Simulation summary

compound & symmetry & system & theory & remark & result & lab value \\
\hline
CaSO$_{4}$ & Pmn2$_{1}$, No. 31 & - & GGA-PBE & - & cell volume per atom 14 Å³ per atom & CaSO4 (Cmcm): volume = 12.71 Å³/atom (diffraction) \\
Pt$_{3}$Ti$_{3}$Ge$_{2}$Si & C222, No. 21 & - & r²SCAN & - & effective mass of electrons 0.59 m_0 & - \\
Mn$_{3}$Nb$_{7}$Si$_{8}$ & Cmmm, No. 65 & - & GGA-PBE & - & net magnetization 0.1 μ_B/atom & - \\
cubic SrF$_{2}$ & - & - & GW (G₀W₀@PBE) & - & computed energy band gap 9.9 eV & - \\
SnPdAg$_{2}$ & P3m1, No. 156 & - & SCAN & - & mean magnitude of the group velocity on the Fermi surface 7.147 10⁵ m/s & - \\
B2 TiCu & Pm-3m & - & EAM (force field) & - & relative energy E$_{rel}$ (reference: C2/m structure) -148.3 meV/atom & - \\
BN & P-6m2 & +3% biaxial strain in the (0001) plane, other dimensions held & DFT-LDA & doubtful: the k-points may have missed a band edge, or a crossing of bands & effective mass of electrons 0.76 m_0 & - \\
ordered Cd$_{0.5}$Hg$_{0.25}$Zn$_{0.25}$S & P3m1, No. 156 & +1.6% biaxial strain in the (0001) plane, other dimensions held & TPSS & - & reciprocal of the direction-averaged inverse hole effective mass 0.300 m_0 & - \\
MoCrN$_{2}$ & P-3m1, No. 164 & +1.2% biaxial strain in the (0001) plane & GGA-PBEsol & doubtful & density of states N(E) averaged over approximately E$_{F}$ ± 0.2 eV 0.700 states/eV per atom; mean magnitude of the group velocity on the Fermi surface 4.215 10⁵ m/s & - \\
CdSiCS & P3m1, No. 156 & -0.5% uniaxial strain along [0001] & SevenNet-0 (machine-learned potential) & - & wavenumber of the lowest-lying optical phonon at the Brillouin zone centre (negative if imaginary) 96.28 cm⁻¹ & - \\
Cd2ZnS3 & I-4m2 & +3% biaxial strain in the (001) plane & AM05 & - & cell volume per atom 24 Å³ per atom & - \\
L12 Ir$_{3}$Hf & - & - & vdW-DF-cx & - & incompressibility 306 GPa & bulk modulus = 279 GPa (powder, high-pressure X-ray diffraction) \\
antifluorite Li2Te & Fm-3m & -1.5% uniaxial strain along [001] & GGA-PBEsol & - & wavenumber of the lowest-lying optical phonon at the Brillouin zone centre (negative if imaginary) 260.4 cm⁻¹; relative permittivity ε$_{r}$ (electronic contribution, averaged over directions) 5.125; zero-frequency electronic refractive index (directional average) 2.264; refractive index difference n$_{e}$ − n$_{o}$ -0.009 & - \\
cubic GaSb & - & +3% biaxial strain in the (001) plane & GGA-PBEsol & - & cell volume per atom 29 Å³ per atom & - \\
PtSe2 & - & sheet, +2.4% uniaxial strain in its plane, at right angles to a shortest lattice vector, other dimensions held & GGA-PBEsol & - & reciprocal of the direction-averaged inverse hole effective mass 0.668 m_0; total energy per atom referenced to zero strain 5.198 meV/atom; 2D uniaxial stress σ (positive in tension) 1.774 N/m & - \\
Ge$_{2}$SiN$_{4}$ & I-42d, No. 122 & -2.25% biaxial strain in the (100) plane & PET-OMAD-S (machine-learned potential) & - & cell volume per atom 10 Å³ per atom & - \\